Computed values

Task: estimate the DFT-r2SCAN result for Cu2Al2SSe3 (space group C2).
Answer: formation energy -0.81 eV/atom

Q: What does rMS-RPBEl give for a BaAu(100) slab (space group No. 62) (4.1 Å thin film) (remark: doubtful: it includes the strain energy of another functional's geometry)?
A: The surface energy is 0.48 J/m2.

Task: estimate the r2SCANh result for the point defect Mo_{V} in Ta2VO6 (space group No. 136) (1 of 4 replaced) (remark: not the ground state).
Answer: calculated widest gap near the Fermi level 0.803 eV, calculated gap between filled and empty levels 0.803 eV, net spin moment of the cell 11 μB and largest spin moment on one atom 2.310 μB

Q: What does DFT-HSE06 give for RhPdCu6 (space group P4/mmm)?
A: The density of states within about 0.4 eV of the Fermi level is 0.363 states/eV per atom.

Q: What does optB88-vdW give for HP2-SiS2 (space group P21/c) (remark: doubtful: it includes the strain energy of another functional's geometry)?
A: The formation energy is -0.76 eV/atom.
Experiment gives SiS2 (Ibam) a formation enthalpy of -250 kJ/mol (298 K, thermochemical tables).

Task: estimate the PET-OMat-S (machine-learned potential) result for Hf2FeCu (space group No. 123).
Answer: volume 16.2 Å³/atom

Q: What does DFT-PBEsol give for CrFePt6 (space group No. 123)?
A: The formation energy is -0.20 eV/atom.

Task: estimate the vdW-DF3-opt1 result for a Ca4Pd2Au(10-11) slab (space group No. 166) (12.7 Å thin film).
Answer: density of states within about 0.2 eV of the Fermi level 0.527 states/eV per atom

Q: What does rVV10 give for a neutral Se vacancy (site 1 of 5) in In3Ga5Se5S3 (space group P3m1) (64-atom cell, from the pure elements)?
A: The formation energy is 2.68 eV.

Q: What does DFT-HSE06 give for a NaSrBi(10-10) slab (space group No. 189) (14.4 Å thin film)?
A: The calculated band gap is 0.67 eV.

Q: What does DFT-PBEsol give for the point defect La_{Ti} (site 2 of 2) in TiAl3 (space group No. 139) (doped with 12.5% lanthanum)?
A: The density of states within about 0.4 eV of the Fermi level is 0.398 states/eV per atom.

Q: What does DFT-r2SCAN give for CaNi2Zn3 (space group P6/mmm) (remark: doubtful)?
A: The density of states within about 0.4 eV of the Fermi level is 0.436 states/eV per atom.

Q: What does DFT-r2SCAN give for the neutral point defect Vac_{Zn} in Nb3Zn (space group No. 223) (calculated in a cell of 32 atoms)?
A: The density of states within about 0.4 eV of the Fermi level is 1.192 states/eV per atom.

Q: What does DFT-r2SCAN give for the point defect S_{P} (next to 3 Al and 1 Ga) in GaAl2PSb2 (space group No. 156) (1 of 6 replaced)?
A: The lattice constant a is 4.208 Å, the lattice constant c is 20.50 Å, the mean distance from the doped site to its 4 nearest neighbours is 2.562 Å and the change in volume per atom is 0.375 %.

Task: estimate the SevenNet-0 (machine-learned potential) result for Ca3Zn9InGa2 (space group No. 42).
Answer: shear modulus (Hill average) 9.72 GPa, Young's modulus (Hill average) 27.43 GPa, highest zone-centre vibration of the computed cell 209.2 cm⁻¹, energy of mixing from CaZn3Ga and CaZn3In in the I4mm structure 0.263 meV/atom, Poisson's ratio (Hill average) 0.410 and longitudinal speed of sound in a polycrystal 3.463 km/s

Q: What does r2SCAN+rVV10 give for the point defect Zn_{In} (next to 1 In and 3 S) in ordered In0.5Ga0.5S0.25Se0.75 (space group No. 156) (1 of 8 replaced) (remark: doubtful: it includes the strain energy of another functional's geometry)?
A: The substitution energy is 0.64 eV.